Computed values

crystal, space group, observed, method, bulk modulus [GPa]
orthorhombic Zr4ZnO2, Cmcm, -, r²SCAN, 162
Ca3Te2Se, P-3m1, -, r2SCAN+rVV10, 45
Sr2Zn3GaGe4, P-4m2, -, r²SCAN, 63
trigonal V3Ni4Ga2, P-3m1, -, r²SCAN, 197
tetragonal ZrNb2Ge2, P4/mbm, -, r²SCAN, 168
orthorhombic CaGaAl, Pnma, -, r²SCAN, 57
In2O3, Pbca, "bulk modulus 189 GPa (powder, synchrotron XRD in a diamond anvil cell)", r²SCAN, 177
Co2Sb3, R-3c, -, r²SCAN, 111
Mo2Mn3Si, R-3m, -, r²SCAN, 171
tetragonal Fe3Rh2Pd, P4/mmm, -, r²SCAN, 195
apatite Ca5(PO4)3F, -, "bulk modulus 94 GPa (apatite, powder, natural mineral, isotropic compact, extrapolated from high pressure to full density, ultrasonic wave propagation)", r²SCAN, 95
wurtzite AlN, P63mc, "bulk modulus 210 GPa (wurtzite, derived from measured elastic constants)", r²SCAN, 210
orthorhombic ScHfPd2Al4, Amm2, -, r²SCAN, 129
MgGaAlO4, Imma, -, r²SCAN, 204
Ba2Rh3PdSn4, P-4m2, -, r²SCAN, 87
tetragonal VAuGa, P4/nmm, -, r²SCAN, 115
monoclinic ThSe2Cl2, C2/m, -, r2SCAN+rVV10, 21
cadmoindite (CdIn2S4), -, "bulk modulus 78 GPa (powder, high-pressure X-ray diffraction)", r²SCAN, 74
Ca3Au2Sb2, C2/m, -, r2SCAN+rVV10, 54
smithsonite (ZnCO3), -, bulk modulus 124 GPa (compression equation of state), r²SCAN, 136
double perovskite Ba2YOsO6, -, -, r²SCAN, 153
Mg2Ti2Ir3, R-3m, -, r²SCAN, 139
monoclinic CrNb2Se4, C2/m, -, r²SCAN, 80
monoclinic TlBSe3, Cc, -, r²SCAN, 21